First-principles data

## tetragonal B2 Nb1 O8 Ta1 (space group I-4m2, #119)
DFT-PBE results
mean electronic relative permittivity: 5.564
long-wavelength refractive index (mean over directions): 2.359
birefringence (extraordinary less ordinary index): -0.011

## CdZrO3 (space group R32)
DFT-PBE results
mean electronic relative permittivity: 5.004
long-wavelength refractive index (mean over directions): 2.237
birefringence (extraordinary less ordinary index): -0.072

## rhombohedral LaAlO3 (space group R-3c)
DFT-PBE results
mean electronic relative permittivity: 4.703
observed: electronic permittivity 4.51 (perovskite, single crystal, FTIR reflectivity with factorized TO-LO fit)

## triclinic Hf1 O6 Si1 Zr1 (space group P1, #1)
DFT-PBEsol results
mean electronic relative permittivity: 2.701
long-wavelength refractive index (mean over directions): 1.643

## rock-salt BaO (space group Fm-3m, #225)
DFT-PBEsol results
mean electronic relative permittivity: 4.283
long-wavelength refractive index (mean over directions): 2.070
birefringence (extraordinary less ordinary index): 0.000
observed: electronic permittivity 3.9 (from n squared), refractive index 1.98 (rock-salt, at 589 nm)

## cubic BP
DFT-PBEsol results
remark: doubtful
mean electronic relative permittivity: 9.336
long-wavelength refractive index (mean over directions): 3.055
observed: electronic permittivity 8.6 (zincblende), refractive index 3.251 (at 500 nm, 298 K)

## Y2AlInN4 (space group Pmm2)
DFT-PBEsol results
mean electronic relative permittivity: 8.443

## B3 AlP
DFT (LDA) results
mean electronic relative permittivity: 8.322
long-wavelength refractive index (mean over directions): 2.885
birefringence (extraordinary less ordinary index): 0.000
observed: electronic permittivity 7.54, refractive index 3 (zincblende, 298 K)

## orthorhombic Al1 In5 P6 (space group Pmm2, #25)
DFT-PBEsol results
remark: doubtful
mean electronic relative permittivity: 10.96
long-wavelength refractive index (mean over directions): 3.310

## InGaAlN3 (space group Cm)
DFT-PBEsol results
remark: doubtful
mean electronic relative permittivity: 6.182
long-wavelength refractive index (mean over directions): 2.486

## BaSrLiReO6 (space group F-43m)
DFT-PBE results
mean electronic relative permittivity: 4.778
long-wavelength refractive index (mean over directions): 2.186
birefringence (extraordinary less ordinary index): 0.000

## rhombohedral Cd1 Cs2 O6 Se2 (space group R-3m, #166)
DFT-PBEsol results
mean electronic relative permittivity: 3.442
long-wavelength refractive index (mean over directions): 1.855
birefringence (extraordinary less ordinary index): -0.161

## SiGe3C4 (space group P-43m)
DFT-PBE results
mean electronic relative permittivity: 7.829
long-wavelength refractive index (mean over directions): 2.798
birefringence (extraordinary less ordinary index): 0.000

## monoclinic Al1 Ga1 N3 Y1 (space group Cm, #8)
DFT-PBE results
mean electronic relative permittivity: 5.864
long-wavelength refractive index (mean over directions): 2.422

## cubic CaTiO3 (space group Pm-3m)
DFT-PBEsol results
mean electronic relative permittivity: 6.319
observed: CaTiO3 (Pnma): electronic permittivity 6 (300 K)

## InAl2P2As (space group Imm2)
DFT-PBEsol results
remark: doubtful
mean electronic relative permittivity: 9.687
long-wavelength refractive index (mean over directions): 3.112

## sulvanite Cu3VS4 (space group P-43m, #215)
DFT-PBE results
mean electronic relative permittivity: 7.055
long-wavelength refractive index (mean over directions): 2.656
birefringence (extraordinary less ordinary index): 0.000

## cubic Ag1 Au1 Na6 O2 (space group Fm-3m, #225)
DFT-PBEsol results
remark: doubtful
mean electronic relative permittivity: 8.104

## Al4AsP3 (space group P-43m)
DFT-PBEsol results
remark: doubtful
mean electronic relative permittivity: 8.588
long-wavelength refractive index (mean over directions): 2.931

## tetragonal Al1 In1 Se4 Zn1 (space group I-4, #82)
DFT-PBE results
mean electronic relative permittivity: 7.118
long-wavelength refractive index (mean over directions): 2.668

## sulvanite-type Cu3TaS4
DFT-PBEsol results
mean electronic relative permittivity: 6.473
long-wavelength refractive index (mean over directions): 2.544
birefringence (extraordinary less ordinary index): 0.000
observed: Cu3TaS4 (P-43m): refractive index 2.19 (film, at 852 nm, optical interference fringes)

## monoclinic Nb2 O8 Sc1 Y1 (space group P2, #3)
DFT-PBEsol results
mean electronic relative permittivity: 5.326
long-wavelength refractive index (mean over directions): 2.308

## orthorhombic Hf1 O4 Sn1 (space group Cmmm, #65)
DFT-PBEsol results
mean electronic relative permittivity: 4.522
long-wavelength refractive index (mean over directions): 2.127

## rhombohedral H6 K2 O6 Sn1 (space group R-3, #148)
DFT-PBE results
mean electronic relative permittivity: 2.716
long-wavelength refractive index (mean over directions): 1.648
birefringence (extraordinary less ordinary index): 0.022